Simulation summary

ordered Ta0.4Nb0.6As in C2/m, No. 12; MACE-MPA-0 (machine-learned potential); shear modulus (Hill average): 48.85 GPa; Young's modulus (Hill average): 130.8 GPa; Poisson's ratio (Hill average): 0.339; longitudinal speed of sound in a polycrystal: 4.707 km/s; transverse speed of sound in a polycrystal: 2.321 km/s; elastic Debye temperature: 292.9 K
ordered Cd0.5Zn0.5S0.5Se0.5 in P3m1, No. 156; DFT-PBEsol; shear modulus (Hill average): 21.70 GPa; Young's modulus (Hill average): 58.37 GPa; elastic constant C11: 92.47 GPa; elastic constant C12: 50.06 GPa; elastic constant C13: 42.50 GPa
strontium disilicide (SrSi2) in Pnma, No. 62; PET-MAD-S 1.6 (machine-learned potential); shear modulus (Hill average): 23.79 GPa; Young's modulus (Hill average): 59.47 GPa; Poisson's ratio (Hill average): 0.250; longitudinal speed of sound in a polycrystal: 4.807 km/s; transverse speed of sound in a polycrystal: 2.776 km/s; elastic Debye temperature: 310.6 K [measured: SrSi2 (P4332): Debye temperature 380 K (polycrystal, from elastic constants, quoted from Hashimoto et al.)]
Zn2SeTe in P3m1; Stillinger-Weber (force field); shear modulus (Hill average): 32.72 GPa; Young's modulus (Hill average): 86.14 GPa; elastic constant C11: 132.3 GPa; elastic constant C12: 63.27 GPa; elastic constant C13: 49.14 GPa; elastic constant C33: 118.8 GPa
IrNiSi4 in R-3m, No. 166; PET-OMat-S (machine-learned potential); shear modulus (Hill average): 33.18 GPa; Young's modulus (Hill average): 93.00 GPa; elastic constant C11: 195.4 GPa; elastic constant C12: 131.6 GPa; elastic constant C13: 137.4 GPa; elastic constant C33: 213.9 GPa
B1 indium nitride; DFT-PBE; shear modulus (Hill average): 92.87 GPa; Young's modulus (Hill average): 232.2 GPa; elastic constant C11: 245.6 GPa; elastic constant C12: 109.5 GPa; elastic constant C44: 114.4 GPa; Poisson's ratio (Hill average): 0.250
Ge6S2Se3Te in Cm, No. 8; PET-OMAD-S (machine-learned potential); shear modulus (Hill average): 14.48 GPa; Young's modulus (Hill average): 37.51 GPa; Poisson's ratio (Hill average): 0.296; longitudinal speed of sound in a polycrystal: 3.116 km/s; transverse speed of sound in a polycrystal: 1.679 km/s; elastic Debye temperature: 195.4 K
B1 strontium selenide; PET-OMAD-S (machine-learned potential); shear modulus (Hill average): 26.73 GPa; Young's modulus (Hill average): 65.73 GPa; elastic constant C11: 98.92 GPa; elastic constant C12: 11.27 GPa; elastic constant C44: 18.98 GPa; Poisson's ratio (Hill average): 0.229
Bi4Ca2HfMn in P-4m2, No. 115; SevenNet-0 (machine-learned potential); shear modulus (Hill average): 12.65 GPa; Young's modulus (Hill average): 34.59 GPa; elastic constant C11: 62.07 GPa; elastic constant C12: 47.66 GPa; elastic constant C13: 33.14 GPa; elastic constant C33: 49.06 GPa
GeNiPdSi in Pmn21, No. 31; PET-OMat-S (machine-learned potential); shear modulus (Hill average): 49.04 GPa; Young's modulus (Hill average): 131.3 GPa
C4HfNb2Ta in R3m, No. 160; PET-OMat-S (machine-learned potential); shear modulus (Hill average): 171.6 GPa; Young's modulus (Hill average): 426.2 GPa; elastic constant C11: 492.6 GPa; elastic constant C12: 150.3 GPa; elastic constant C13: 181.8 GPa; elastic constant C33: 463.5 GPa
NaCl-type lanthanum nitride; DFT-PBEsol; shear modulus (Hill average): 69.42 GPa; Young's modulus (Hill average): 176.8 GPa; elastic constant C11: 221.9 GPa; elastic constant C12: 84.23 GPa; elastic constant C44: 69.82 GPa